Formula & Symmetry & Case & Method & Remark & Highest Γ-point phonon frequency [cm⁻¹] & experiment \\
\hline
Cd$_{5}$SeTe$_{4}$ & R3m & (0001) plane strained biaxially by -3%, remaining dimensions unchanged & PET-OMat-S (machine-learned potential) & without LO-TO splitting & 186 & - \\
BaAlSb$_{2}$O$_{8}$ & P$\bar{3}$m1 & - & PBEsol & without LO-TO splitting & 848 & - \\
CdZnSSe & P3m1 & (0001) biaxial strain, ε = -2.4% & PBEsol & without LO-TO splitting & 338 & - \\
MgLaZnIn$_{2}$ & I4mm & - & PBEsol & without LO-TO splitting & 314 & - \\
I & P2/c & +2% biaxial strain in the (001) plane, other dimensions held & rVV10 & without LO-TO splitting & 136 & unstrained I (Cmce): highest zone-centre phonon = 189.3 cm⁻¹ (Raman spectroscopy) \\
Co2NiAl3 & C2/m & -3% biaxial strain in the (001) plane & r²SCAN & without LO-TO splitting & 450 & - \\
Ag$_{2}$Rh$_{3}$Zn & P4/mmm & in the Ag$_{2}$Cu$_{3}$Zn lattice & r²SCAN & without LO-TO splitting & 278 & - \\
W2MoSi6 & C222 & - & PBEsol & without LO-TO splitting & 422 & - \\
RbCdYBr$_{5}$Cl & P1 & +2% [001] uniaxial strain, lateral dimensions fixed & r²SCAN & without LO-TO splitting & 246 & - \\
Ba$_{2}$Cd$_{2}$Au$_{4}$LiZn & C222 & - & PBEsol & without LO-TO splitting & 255 & - \\
Ag$_{2}$BiGaO$_{4}$ & P$\bar{3}$m1 & - & MACE-MPA-0 (machine-learned potential) & without LO-TO splitting & 565 & - \\
CsLuSe$_{2}$ & P6$_{3}$/mmc & - & PBEsol & without LO-TO splitting & 193 & - \\
Cu$_{2}$CdGeS$_{2}$Se$_{2}$ & Fmm2 & - & SevenNet-l3i5 (machine-learned potential) & without LO-TO splitting & 307 & - \\
CuPdP & F$\bar{4}$3m & - & PBEsol & without LO-TO splitting & 287 & - \\
GdTaO4 & P2/c & -2% biaxial strain in the (001) plane & HSE06 & without LO-TO splitting & 837 & - \\
SrCaMgSe$_{3}$ & C2/c & - & r²SCAN & without LO-TO splitting & 249 & - \\